- Al3Co2 in I4/mmm: r²SCAN cell volume per atom 12.1 Å^3/atom
- Co4PdNi in P-6m2: MACE-MPA-0 (machine-learned potential) cell volume per atom 11.8 Å^3/atom
- Ni3Pt2CoFe2 in Pmmm, external pressure of 4 GPa: PBEsol cell volume per atom 11.7 Å^3/atom
- InRh2Pu2 in P4/mbm, ε_[100] = +1.6%, uniaxial: PBEsol cell volume per atom 20.2 Å^3/atom
- Ba2IrAu in R3m: PBEsol cell volume per atom 36.7 Å^3/atom
- SnVSe2Te2 in P2/m: r²SCAN+D3(BJ) (remark: not the ground state; doubtful: it relaxed to a cell whose proportions differ from the given one's by over 8%) cell volume per atom 26.7 Å^3/atom
- ordered Sn0.875Si0.125 in P-4m2: GFN1-xTB (tight binding) cell volume per atom 32.5 Å^3/atom
- MoSe2 in P21/m: rev-vdW-DF2 cell volume per atom 21.3 Å^3/atom
- Hf2ZrNi4Si4 in Immm: r²SCAN cell volume per atom 13.9 Å^3/atom
- Fr2AsOF5 in I4mm, -2.4% uniaxial strain along [110]: LDA cell volume per atom 19.6 Å^3/atom
- Zr2ZnAl in Pmmm: MACE-MPA-0 (machine-learned potential) cell volume per atom 18.9 Å^3/atom
- Mg2C3 in Pnnm: LDA cell volume per atom 12.1 Å^3/atom
- GeSb2Te4 in I-4m2: MACE-MPA-0 (machine-learned potential) cell volume per atom 32.1 Å^3/atom
- NdS3 in Cmcm: rev-vdW-DF2 cell volume per atom 20.4 Å^3/atom
- Sc2OIBr in C2/m: r²SCAN+D3(BJ) cell volume per atom 23.5 Å^3/atom
- AlZr3O in Cmcm, +1.5% isotropic strain within the (001) plane: HSE06 cell volume per atom 17.4 Å^3/atom
- CdIr7 in Fm-3m: rMS-RPBEl cell volume per atom 14.5 Å^3/atom
- Hg4BeSe3S2 in Imm2, external pressure of 2 GPa: PBEsol cell volume per atom 24.0 Å^3/atom
- Al3Ga5Se7S in P3m1: MACE-MPA-0+D3(BJ) (machine-learned potential) cell volume per atom 24.5 Å^3/atom
- TaZrK2C6 in Fm-3m: r²SCAN cell volume per atom 16.7 Å^3/atom
- SnNiCu2 in P4/mmm, ε_[110] = -4.5%, uniaxial: PBEsol cell volume per atom 13.0 Å^3/atom; vs experimental value: unstrained SnNiCu2 (Fm-3m): volume = 13.26 Å³/atom (diffraction)
- Ta3NaK2O9 in P-3m1, -0.8% isotropic strain within the (0001) plane: r²SCAN cell volume per atom 12.5 Å^3/atom
- CuC2N3 in Cmcm: rev-vdW-DF2 cell volume per atom 13.4 Å^3/atom
- Ga in R-3m: HSE12s cell volume per atom 18.4 Å^3/atom; vs experimental value: Ga (Cmcm): volume = 18.68 Å³/atom (257 K, diffraction)